## C21H12OS2 (P2/c, #13)
r²SCAN+rVV10 results
volume: 10.2 Å³/atom
measured: volume = 10.89 Å³/atom (293 K, diffraction)

## BaLaTi2O6 (P4/mmm, #123)
DFT-PBEsol results
volume: 12.3 Å³/atom

## SiS2 (I4/mcm)
r²SCAN+D3(BJ) results
volume: 25.9 Å³/atom
measured: SiS2 (I-42d): volume = 21.34 Å³/atom (diffraction)

## antifluorite Rb2O (Fm-3m), at 0.5 GPa
DFT-PBEsol results
volume: 24.5 Å³/atom
measured: Rb2O (Fm-3m) at ambient pressure: volume = 25.52 Å³/atom (diffraction)

## LaAuO2 (Pnnm), +1.5% biaxial strain in the (010) plane
CHGNet 0.3.0 (machine-learned potential) results
volume: 18.4 Å³/atom

## AlSeCl (Pmmn, #59), under an applied pressure of 0.5 GPa
PET-MAD-S 1.6+D3(BJ) (machine-learned potential) results
volume: 21.1 Å³/atom

## In3GaN4 (R-3m, #166), under an applied pressure of 7.5 GPa
GFN1-xTB (tight binding) results
volume: 12.7 Å³/atom

## WO2Br2 (P4/mmm, #123)
PET-MAD-S 1.6 (machine-learned potential) results
volume: 25.2 Å³/atom